Calculated properties

formula; symmetry; case; theory; remark; result; experiment
YScGaN3; Pmmm; -; GGA-PBE; -; formation energy -1.09 eV/atom; -
Tl₂Pb₂FeO₆; I4/mmm; -; r2SCAN meta-GGA; doubtful: it includes the strain energy of another functional's geometry; formation energy -0.96 eV/atom; -
LiHfZr₂; Pmm2; ε_[001] = +0.75%, uniaxial; GGA-PBEsol; -; volume 21.0 Å³/atom; -
body-centered cubic Nb; -; -; PBE+SOC; -; "density of states within about 0.2 eV of the Fermi level 1.551 states/eV per atom; mean Fermi velocity 5.488 10⁵ m/s"; -
LaTaO₄; Pmn2₁; -; GGA-PBEsol; doubtful; hole mass (harmonic mean over directions) 1.395 m_e; -
wurtzite InSb; -; -; SevenNet-0 (machine-learned potential); without LO-TO splitting; highest zone-center phonon 154 cm-1; InSb (F-43m): highest zone-centre phonon = 179.5 cm⁻¹ (300 K, THz-TDS and far-FTIR reflectivity)
MgZnO2; P3m1; -4.5% biaxial strain in the (0001) plane, other dimensions held; HSE06@PBE; -; calculated smallest direct gap 3.861 eV; MgZnO2 (alloy, P63mc): band gap = 4.5 eV (film)
Zr2Co21B6; Fm-3m; -; GGA-PBE; -; calculated gap between filled and empty bands at the mesh's k-points, which can be wider than the band gap (0 if under 0.1 eV) 0.00 eV; -